{"formula": "FeB-type titanium monosilicide", "sg": "Pnma, #62", "case": "+1.5% shear strain between [010] and [001]", "xc": "rev-vdW-DF2", "DOS near E_F (about ±0.2 eV) [states/eV per atom]": 0.310}
{"formula": "quaternary Heusler MnFeCoGa", "sg": "F-43m", "case": "+1.5% biaxial strain in the (001) plane", "xc": "PBEsol+SOC", "DOS near E_F (about ±0.2 eV) [states/eV per atom]": 0.949, "maximum site-projected spin moment [μB]": 2.659, "highest atom-resolved orbital moment m_L in absolute value [μB]": 0.034}
{"formula": "Hf2NiRh", "sg": "P4/mmm, #123", "xc": "r²SCAN-L", "DOS near E_F (about ±0.2 eV) [states/eV per atom]": 0.950}
{"formula": "HgF (mercurous fluoride)", "sg": "Fm-3m, #225", "xc": "rev-vdW-DF2", "DOS near E_F (about ±0.2 eV) [states/eV per atom]": 0.460, "average electron speed at the Fermi level [10⁵ m/s]": 5.546, "ΔE relative to I4/mmm [meV per atom]": 375.7}
{"formula": "Cr2GaN", "sg": "R3m, #160", "xc": "r2SCAN", "DOS near E_F (about ±0.2 eV) [states/eV per atom]": 0.391, "average electron speed at the Fermi level [10⁵ m/s]": 3.505, "spin polarisation in the vicinity of the Fermi level [%]": -7.79, "maximum site-projected spin moment [μB]": 2.562, "ΔE relative to P63/mmc [meV per atom]": 39.92, "experiment": "Cr2GaN (P63/mmc): ordered moment = 1.56 μB (for Cr, 6 K, neutron powder diffraction)"}
{"formula": "ZrPd3Si5", "sg": "Imm2, #44", "xc": "LAK", "DOS near E_F (about ±0.2 eV) [states/eV per atom]": 0.293}
{"formula": "TiHfTaSe6", "sg": "P3m1, #156", "xc": "optB88-vdW", "DOS near E_F (about ±0.2 eV) [states/eV per atom]": 0.367}
{"formula": "Ti5TaSb2", "sg": "P-4m2, #115", "case": "+2% uniaxial strain along [001], other dimensions held", "xc": "PBEsol", "remark": "doubtful: the average over energy may be far from the value at the Fermi level itself, and can even change the other way", "DOS near E_F (about ±0.2 eV) [states/eV per atom]": 1.564}
{"formula": "UCuAs2", "sg": "P4/nmm, #129", "xc": "r2SCAN", "DOS near E_F (about ±0.2 eV) [states/eV per atom]": 0.619, "spin polarisation in the vicinity of the Fermi level [%]": 71.26, "maximum site-projected spin moment [μB]": 2.255}
{"formula": "Ti5In4Ga", "sg": "P4/mmm, #123", "case": "+1.5% uniaxial strain along [110]", "xc": "LDA", "DOS near E_F (about ±0.2 eV) [states/eV per atom]": 0.876}
{"formula": "ZrV2CrC4", "sg": "R3m, #160", "xc": "r2SCAN", "DOS near E_F (about ±0.2 eV) [states/eV per atom]": 0.379, "spin polarisation in the vicinity of the Fermi level [%]": 4.37, "maximum site-projected spin moment [μB]": 2.242}
{"formula": "AlBiS", "sg": "Cmc21", "case": "-2% biaxial strain in the (001) plane", "xc": "r2SCAN", "DOS near E_F (about ±0.2 eV) [states/eV per atom]": 0.122, "half-trace of the in-plane stress tensor (compression negative) [GPa]": -1.996}
{"formula": "FePt2Ga", "sg": "I4/mmm, #139", "case": "+2% uniaxial strain along [001]", "xc": "optB88-vdW", "DOS near E_F (about ±0.2 eV) [states/eV per atom]": 0.694, "average electron speed at the Fermi level [10⁵ m/s]": 3.434, "spin polarisation in the vicinity of the Fermi level [%]": -62.44, "maximum site-projected spin moment [μB]": 2.958}
{"formula": "VMo2S4", "sg": "C2/m, #12", "case": "+2.4% uniaxial strain along [001], other dimensions held", "xc": "r2SCAN", "DOS near E_F (about ±0.2 eV) [states/eV per atom]": 0.325, "spin polarisation in the vicinity of the Fermi level [%]": 32.92, "maximum site-projected spin moment [μB]": 1.965}
{"formula": "Ga2Se2Te", "sg": "R3m, #160", "xc": "rVV10", "DOS near E_F (about ±0.2 eV) [states/eV per atom]": 0.343}
{"formula": "C15 ZrFe2", "xc": "r2SCAN", "DOS near E_F (about ±0.2 eV) [states/eV per atom]": 0.580, "spin polarisation in the vicinity of the Fermi level [%]": 5.01, "maximum site-projected spin moment [μB]": 2.440, "experiment": "ordered moment = 2.11 μB (single crystal, for Fe, 4.2 K, polarized and unpolarized neutron diffraction)"}
{"formula": "Pd3Si4", "sg": "C2/m, #12", "case": "+1% biaxial strain in the (001) plane", "xc": "N12", "DOS near E_F (about ±0.2 eV) [states/eV per atom]": 0.348}
{"formula": "Ag5Al4", "sg": "Immm, #71", "case": "-1.2% biaxial strain in the (010) plane", "xc": "PBEsol", "DOS near E_F (about ±0.2 eV) [states/eV per atom]": 0.336, "strain energy per atom [meV per atom]": 0.224, "half-trace of the in-plane stress tensor (compression negative) [GPa]": -0.170}
{"formula": "AuSi4Sb2", "sg": "C2/m", "case": "+2% biaxial strain in the (001) plane, other dimensions held", "xc": "r2SCAN", "DOS near E_F (about ±0.2 eV) [states/eV per atom]": 0.330, "strain energy per atom [meV per atom]": 8.888, "half-trace of the in-plane stress tensor (compression negative) [GPa]": 3.080}
{"formula": "ZnPbH6", "sg": "R-3m, #166", "xc": "PBEsol", "DOS near E_F (about ±0.2 eV) [states/eV per atom]": 0.154}
{"formula": "Cr3C2 (chrome carbide)", "sg": "Cmcm, #63", "case": "+2.4% uniaxial strain along [010]", "xc": "TPSS", "DOS near E_F (about ±0.2 eV) [states/eV per atom]": 0.713}
{"formula": "Ca2Pd2Ag", "sg": "C2/c, #15", "xc": "r2SCAN", "DOS near E_F (about ±0.2 eV) [states/eV per atom]": 0.307, "Hill-averaged shear modulus G_H [GPa]": 23.43, "E_VRH [GPa]": 62.61, "Poisson's ratio from the Hill-averaged bulk and shear moduli": 0.336, "longitudinal sound velocity v_l (polycrystalline) [km/s]": 3.929, "aggregate shear-wave velocity V_S [km/s]": 1.952}
{"formula": "D022 niobium trialuminide", "sg": "I4/mmm, #139", "case": "+2% biaxial strain in the (110) plane, other dimensions held", "xc": "revTPSS", "DOS near E_F (about ±0.2 eV) [states/eV per atom]": 0.169, "average electron speed at the Fermi level [10⁵ m/s]": 2.847, "strain energy per atom [meV per atom]": 13.05, "half-trace of the in-plane stress tensor (compression negative) [GPa]": 6.455}
{"formula": "SbTeSe3", "sg": "P21/m, #11", "case": "at 6 GPa", "xc": "WC", "DOS near E_F (about ±0.2 eV) [states/eV per atom]": 0.171}